At the MACE-MPA-0 (machine-learned potential) level, AuGaS2 [C2/m] shows a volume per atom of 19.1 Å³/atom.

According to PET-OMAD-S (machine-learned potential), PbSn4Se5 [I4/mmm] (remark: without LO-TO splitting) has a maximum zone-center phonon frequency (no LO-TO splitting) of 134 cm-1.

According to AM05, FeSi-type cobalt monosilicide has a Voigt–Reuss–Hill shear modulus of 137.0 GPa, a Young's modulus E in the Hill approximation of 347.6 GPa, a single-crystal elastic constant C11 of 430.9 GPa, a single-crystal elastic constant C12 of 160.3 GPa, a single-crystal elastic constant C44 of 138.1 GPa and a polycrystalline Poisson's ratio ν (Hill average) of 0.269. Experimentally, it has a C11 of 354.3 GPa (single crystal, 6.5 K, sound velocities), a C12 of 131.3 GPa (single crystal, 300 K) and a C44 of 118.5 GPa (single crystal, 6.5 K, sound velocities).

According to vdW-DF-C09, La2RuScO6 [P4/mmm] (remark: doubtful) has a net magnetic moment μ of 0.00 Bohr magnetons per atom.

According to DFT-PBE, Co3Ag3Sn2 [Pmm2] has an a of 4.477 angstrom, a unit cell dimension b of 5.759 angstrom, a c-axis lattice parameter of 5.105 angstrom, a mass density of 9.308 g/cm^3, an avg. NN distance rNN of 2.654 angstrom and a shortest Sn nearest-neighbour distance of 2.677 angstrom.

According to DFT-PBEsol, Ta2Ga3 [P4/m] has an a of 6.306 angstrom, a c-axis lattice parameter of 3.987 angstrom, a mass density of 11.96 g/cm^3 and an avg. NN distance rNN of 2.632 angstrom.

According to DFT-PBE, CoAg3 [P-6m2] (-2% biaxial strain in the (0001) plane) has a volume per atom of 15.8 Å³/atom.

At the PBE+U level, Eu2Pt2In [C2/c] shows an a of 10.31 angstrom, a unit cell dimension b of 5.960 angstrom, a c-axis lattice parameter of 8.391 angstrom and a lattice parameter β (conventional cell) of 103.9 deg. Experimentally, it has a = 10.172 Å (X-ray diffraction, on the paper's own axes).

According to PET-OMat-S (machine-learned potential), 4H-carborundum (starting from the P63mc structure) has a ΔE (vs. R3m phase) of 3.02 meV atom⁻¹.

At the DFT-PBE level, Li3Cu2Zn3 [P4mm] shows a volume per atom of 13.8 Å³/atom.

According to DFT-PBE, SnC3 [P-4m2] (-0.8% uniaxial strain along [001]) has a volume per atom of 10.3 Å³/atom.

At the RPBE+D3 level, β-GaSe [P63/mmc] shows a volume per atom of 25.5 Å³/atom. As measured, it has a volume of 24.13 Å³/atom (diffraction).

According to DFT (LDA), Sc2YN3 [P-3m1] has a near-Fermi-level density of states (DOS, window half-width ≈ 0.2 eV) of 0.035 states/eV per atom.

At the DFT-PBE level, EuMg2Bi2 [P-3m1] (remark: doubtful) shows a near-Fermi-level density of states (DOS, window half-width ≈ 0.2 eV) of 0.232 states/eV per atom and a spin polarization ratio near the Fermi energy of 91.53 %.

At the DFT-PBEsol level, TlGaPAs [Pmm2] (-1.5% (001) biaxial strain) shows an a of 4.020 angstrom, a unit cell dimension b of 4.061 angstrom, a c-axis lattice parameter of 5.973 angstrom, a mass density of 6.471 g/cm^3, an avg. NN distance rNN of 2.452 angstrom and a shortest Tl nearest-neighbour distance of 2.577 angstrom.

According to DFT-PBEsol, ThGeSe [I4/mmm] (+2.4% uniaxial strain along [100]) (remark: doubtful) has a near-Fermi-level density of states (DOS, window half-width ≈ 0.2 eV) of 0.199 states/eV per atom.